{"compound": "Lu2Po2Se", "space_group": "R-3m", "method": "r2SCAN+rVV10", "volume [Å³ per atom]": 31.4}
{"compound": "AuRbBr3", "space_group": "C2/m", "method": "PBE0", "volume [Å³ per atom]": 37.1, "observed": "volume 33.93 Å³/atom (diffraction)"}
{"compound": "ordered CaBr0.5Cl1.5", "space_group": "Pmn2_1", "method": "r2SCAN+rVV10", "volume [Å³ per atom]": 23.4}
{"compound": "Sc6NiSi3", "space_group": "P63/m", "method": "DFT (r2SCAN)", "volume [Å³ per atom]": 19.8}